Calculated properties

Crystal; Space group; System; Theory; Result; measured
MoSTe; R3m; -; PBE+D3(BJ); mean atomic volume 20.1 Å3/atom; -
B1 silver chloride; -; +3% uniaxial strain along [001]; PET-MAD-S 1.6 (machine-learned potential); mean atomic volume 21.7 Å3/atom; unstrained AgCl (Fm-3m): volume = 21.33 Å³/atom (diffraction)
ReNbS4; P-6m2; -; DFT-LDA; D(E) averaged from about 0.2 eV below to about 0.2 eV above E_F 0.749 states/eV per atom; -
zirconia (ZrO2); P42/nmc; -; CHGNet 0.3.0 (machine-learned potential); wavenumber of the lowest-lying optical phonon at the Brillouin zone centre (negative if imaginary) -91.80 1/cm; -
ZrHfSi3Ge; Cm; -; DFT (PBEsol); D(E) averaged from about 0.4 eV below to about 0.4 eV above E_F 0.297 states/eV per atom; -
vanadium(III) oxychloride (VOCl); -; 2D form, -2% biaxial strain in its plane; DFT (r2SCAN); "maximum local spin moment 1.875 Bohr magnetons; strain energy per atom 8.976 meV/atom; average in-plane stress (tensile positive) -3.250 N/m"; -
tungsten triselenide (WSe3); Pm-3m; -; PBE+D3(BJ); mean atomic volume 29.5 Å3/atom; -
Ni3PdCo3; R3; -; LAK; net spin moment 1.17 μB per atom; -
Cu2AgPt; P2/m; +1% biaxial strain in the (001) plane; DFT (PBEsol); "longest center-to-vertex distance in the Pt coordination polyhedron 2.792 Å; relative change in the (001) interplanar spacing -0.824 %"; -
HfZrSiTa; Pm; -; PET-MAD-S 1.6 (machine-learned potential); heat of formation -0.27 eV/atom; -
Sb2WO6; Aea2; +1% biaxial strain in the (010) plane; DFT (PBEsol); "hole eff. mass (directional harmonic avg.) 1.883 m₀; strain energy per atom 0.790 meV/atom; average in-plane stress (σ_xx + σ_yy)/2 (tensile > 0) 0.971 GPa"; -
wurtzite aluminum nitride; -; +0.5% biaxial strain in the (0001) plane; DFT (PBE); mean atomic volume 10.8 Å3/atom; unstrained AlN (P63mc): volume = 10.43 Å³/atom (diffraction)